GW (G₀W₀@PBE) predicts that B4 ZnO has a calculated band gap of 2.14 eV. When ZnO (P63mc) is measured, the band gap is 3.37 eV (wurtzite).
BKS (force field) predicts that cubic SiO<sub>2</sub> (Fd-3m, #227) (under biaxial strain of +2% in the (110) plane) has an average volume per atom of 17.3 Å³ per atom. Measurements on unstrained SiO2 (Fd-3m) find a volume of 15.04 Å³/atom (diffraction).
DFT-r2SCAN predicts that tetragonal BaPbZr<sub>2</sub>O<sub>6</sub> (I-42m, #121) has an average volume per atom of 14.5 Å³ per atom.
HSE06@PBE gives tetragonal LuAgSSe (I4<sub>1</sub>md, #109) a calculated band gap of 1.72 eV.
DFT-PBE gives trigonal CdHgSbCl (P3m1, #156) an average volume per atom of 35.9 Å³ per atom.
DFT-r2SCAN predicts that ThSi (P63/mmc) (-3% uniaxial strain along [0001]) (remark: without LO-TO splitting) has a highest phonon wavenumber at q = 0 (without LO–TO splitting) of 266 cm-1.
DFT (LDA) predicts that monoclinic Ag<sub>3</sub>CuNi<sub>2</sub>Sn<sub>2</sub> (Pm, #6) (under biaxial strain of +2% in the (001) plane) has a N(E) within ~0.4 eV of E<sub>F</sub> of 0.440 states/eV per atom.
DFT-PBEsol predicts that tetragonal PbSi<sub>5</sub>N<sub>8</sub> (I-4, #82) has a ΔH<sub>f</sub> of -0.71 eV per atom.
DFT-PBE gives monoclinic GeHfO<sub>4</sub> (P2<sub>1</sub>/c, #14) an electron effective mass m* of 0.41 mₑ.
PBEsol+D3 predicts that rhombohedral CsBiF<sub>6</sub> (R-3, #148) (applied [1-100]–[0001] shear of +5.4%) has an E(ε) − E(0) of 0.620 meV per atom and a tangential stress of 0.223 GPa.
DFT-PBE gives monoclinic ordered Sc<sub>0.75</sub>Al<sub>0.25</sub>N (C2/m, #12) (external pressure of 6 GPa) a calculated band gap of 0.27 eV.
WC predicts that Ga3Al3P5As (Pmm2) has a calculated min. direct gap of 1.464 eV.